Simulation summary

GGA-PBE predicts that a free-standing 2D crystal of WSSe (remark: doubtful) has an ionization potential of 5.11 eV. HSE06+D3(BJ) gives the (11-20) surface of CdZnS2 (P3m1) (3.9 Å film) an ionization potential of 6.91 eV. DFT-LDA gives the (11-20) surface plane of trigonal HgCdTe2 (P3m1) (film thickness 9.2 Å) an ionization potential of 5.41 eV. HSEsol gives the (100) surface plane of tetragonal ZnLaSbO (P4/nmm) (film thickness 4.2 Å) an ionization potential of 3.95 eV. GGA-PBEsol gives the (010) surface plane of emplectite BiCuS2 (film thickness 5.8 Å) an ionization potential of 5.06 eV. r²SCAN gives the (110) surface plane of cubic boron monoarsenide (F-43m) (film thickness 15.3 Å) an ionization potential of 5.27 eV. r²SCAN+rVV10 predicts that a free-standing 2D crystal of r-boron nitride (R3m) (2-layer stack) (remark: doubtful) has an ionization potential of 5.97 eV. GGA-PBE predicts that the (11-20) surface of AlBAsSb (R3m) (7.8 Å film) has an ionization potential of 4.96 eV. GGA-PBEsol gives the (110) surface of Mg3Zn2O5 (I4/mmm) (4.2 Å film) an ionization potential of 4.76 eV. GGA-PBE predicts that a free-standing 2D crystal of Sn2SiGeSe6S2 has an ionization potential of 5.93 eV. RPBE predicts that the (100) surface plane of matlockite-type BaFI (P4/nmm) (film thickness 13.8 Å) has an ionization potential of 5.07 eV. GGA-PBE predicts that the (100) surface plane of tetragonal LaSi2TaO8 (I-4m2) (film thickness 6.9 Å) has an ionization potential of 7.18 eV. GGA-PBE gives the (11-20) surface of InBP2 (R3m) (5.4 Å film) an ionization potential of 4.24 eV. r²SCAN gives the (11-20) surface plane of rhombohedral yttrium monoaluminate (YAlO3) (R-3c) (film thickness 10.6 Å) an ionization potential of 6.79 eV. r²SCAN predicts that the (001) surface plane of cubic stannic sulfide (SnS2) (Fd-3m) (film thickness 10.5 Å) has an ionization potential of 6.21 eV. In experiments on SnS2 (2H polytype, hexagonal layered, P-3m1), the ionisation energy is 6.44 eV (single crystal, (001) face, 300 K, XPS valence band and secondary electron cut-off). PBE+D3(BJ) predicts that a free-standing 2D crystal of rhombohedral FePSe3 (R-3) (2-layer stack) (remark: doubtful) has an ionization potential of 4.79 eV. r²SCAN predicts that the (100) surface plane of tetragonal BSbO4 (I-4) (film thickness 9.6 Å) has an ionization potential of 6.92 eV. HSE06@PBE gives a free-standing 2D crystal of molybdenum(IV) telluride (MoTe2) an ionization potential of 4.94 eV. r²SCAN+D3(BJ) predicts that a free-standing 2D crystal of monoclinic SnSSe (C2/m) (1L) has an ionization potential of 6.47 eV. GGA-PBE gives the (11-20) surface of MgZnSe2 (R3m) (8.3 Å film) an ionization potential of 5.97 eV. PW91 predicts that the (010) surface plane of monoclinic NbLaBa2O6 (C2/m) (film thickness 12.3 Å) has an ionization potential of 5.01 eV. PBEsol+D3 predicts that a free-standing 2D crystal of hexagonal gallium monosulfide (GaS) (P63mc) (2-layer stack) has an ionization potential of 5.84 eV. In the lab, GaS (P63/mmc) shows an ionisation energy of 6.5 eV (ultraviolet photoemission in ultrahigh vacuum). GGA-PBEsol predicts that the (001) surface plane of orthorhombic caesium triiodide (CsI3) (Pnma) (film thickness 15.1 Å) has an ionization potential of 5.96 eV. PBE+D3 predicts that the (0001) surface plane of beta-trigermanium tetranitride (film thickness 7.7 Å) has an ionization potential of 5.88 eV.